DFT results

crystal & symmetry & system & method & result & observed \\
\hline
8H-ZnS & P63mc & -1% biaxial strain in the (0001) plane & PBEsol & cell length a 3.750 Å; unit-cell edge length c 24.94 Å; crystal density 4.263 g/cm^3; mean distance to the closest neighbouring atom 2.308 Å; smallest first-neighbour distance of sulfur 2.308 Å; maximum first-shell S–neighbour separation r_max 2.320 Å & unstrained ZnS (8H, P63mc): a = 3.82, c = 24.96 Å; unstrained ZnS (hexagonal, P63mc): density = 4.087 g/cm³ (298 K) \\
ordered Si0.5Ge0.25Sn0.25 & Pmm2, orthorhombic & -1.6% (001) biaxial strain & PBE & cell length a 4.030 Å; b 4.056 Å; unit-cell edge length c 5.930 Å; crystal density 4.240 g/cm^3; mean distance to the closest neighbouring atom 2.456 Å; smallest first-neighbour distance of germanium 2.442 Å & - \\
Ca2BiTaO6 & P21/c & - & r2SCAN & cell length a 8.798 Å; b 5.442 Å; unit-cell edge length c 5.831 Å; crystal density 6.734 g/cm^3; mean distance to the closest neighbouring atom 2.110 Å; β (conventional cell) 90.52 deg & - \\
Tm3V2Fe2 & Pbcm & - & PBE & cell length a 5.740 Å; b 7.199 Å; unit-cell edge length c 13.19 Å & - \\
Ag3In3Bi2 & Pm, monoclinic & pressurized to 1.5 GPa & PBEsol & cell length a 5.584 Å; b 4.587 Å; unit-cell edge length c 7.319 Å; crystal density 9.753 g/cm^3; mean distance to the closest neighbouring atom 2.867 Å & - \\
TaNbN & P4/nmm, tetragonal & - & PBEsol & cell length a 3.122 Å; unit-cell edge length c 7.911 Å; crystal density 12.40 g/cm^3; mean distance to the closest neighbouring atom 2.202 Å & - \\
InGaPSb & P3m1, trigonal & -2.4% (0001) biaxial strain & PBEsol & cell length a 4.123 Å; unit-cell edge length c 7.040 Å; crystal density 5.403 g/cm^3; mean distance to the closest neighbouring atom 2.457 Å; smallest first-neighbour distance of antimony 2.581 Å; maximum first-shell Sb–neighbour separation r_max 2.811 Å & - \\
MnPtGa & P6_3/mmc, hexagonal & -2.4% (0001) biaxial strain & LDA & cell length a 4.157 Å; unit-cell edge length c 5.355 Å; crystal density 13.25 g/cm^3; mean distance to the closest neighbouring atom 2.493 Å; smallest first-neighbour distance of manganese 2.677 Å; maximum first-shell Mn–neighbour separation r_max 2.748 Å & unstrained MnPtGa (P63/mmc): a = 4.334, c = 5.583 Å (single crystal, 300 K, single-crystal X-ray diffraction) \\
Sr2LaTaAs4 & C2/m, monoclinic & -0.5% [010] uniaxial strain & PBE & cell length a 14.52 Å; b 4.100 Å; unit-cell edge length c 7.272 Å; crystal density 6.200 g/cm^3; mean distance to the closest neighbouring atom 2.837 Å; smallest first-neighbour distance of strontium 3.094 Å & - \\
CdMgSSe & P3m1, trigonal & +1.5% [1-100] uniaxial strain & PBE & cell length a 4.250 Å; unit-cell edge length c 13.65 Å; crystal density 3.896 g/cm^3; mean distance to the closest neighbouring atom 2.537 Å; smallest first-neighbour distance of cadmium 2.572 Å; maximum first-shell Cd–neighbour separation r_max 2.675 Å & - \\
W2Rh3Co3 & Amm2, orthorhombic & +3% [001] uniaxial strain & PBEsol & cell length a 4.174 Å; b 5.256 Å; unit-cell edge length c 9.359 Å; crystal density 13.80 g/cm^3; mean distance to the closest neighbouring atom 2.571 Å; smallest first-neighbour distance of cobalt 2.550 Å & - \\
ordered Ge0.8Si0.2 & I-4m2, tetragonal & - & PBE & cell length a 4.026 Å; unit-cell edge length c 28.44 Å; crystal density 4.591 g/cm^3; mean distance to the closest neighbouring atom 2.459 Å & - \\
InCuO & Aem2 & -1.5% uniaxial strain along [100] & PBEsol & cell length a 10.30 Å; b 6.375 Å; unit-cell edge length c 6.040 Å; crystal density 6.511 g/cm^3; mean distance to the closest neighbouring atom 1.984 Å; smallest first-neighbour distance of indium 2.102 Å & - \\
δ′-Ti2N & I41/amd & -2.4% biaxial strain in the (001) plane & PBEsol & cell length a 4.008 Å; unit-cell edge length c 8.896 Å; crystal density 5.101 g/cm^3; mean distance to the closest neighbouring atom 2.012 Å; smallest first-neighbour distance of nitrogen 2.012 Å; maximum first-shell N–neighbour separation r_max 2.048 Å & unstrained Ti2N (P42/mnm): density = 4.913 g/cm³ (X-ray density); unstrained Ti2N (tetragonal ordered, I41/amd): a = 4.226, c = 8.452 Å (annealed at 800 K) \\
Sb2S2Te & I4/mmm, tetragonal & - & r2SCAN & cell length a 4.504 Å; unit-cell edge length c 12.66 Å; crystal density 5.629 g/cm^3; mean distance to the closest neighbouring atom 2.856 Å; smallest first-neighbour distance of tellurium 3.632 Å; maximum first-shell Te–neighbour separation r_max 3.884 Å & - \\
Pb2RuNbO6 & P4/mmm, tetragonal & -1% (001) biaxial strain & PBE & cell length a 4.012 Å; unit-cell edge length c 8.071 Å; crystal density 9.002 g/cm^3; mean distance to the closest neighbouring atom 2.139 Å; smallest first-neighbour distance of oxygen 1.985 Å; maximum first-shell O–neighbour separation r_max 2.051 Å & - \\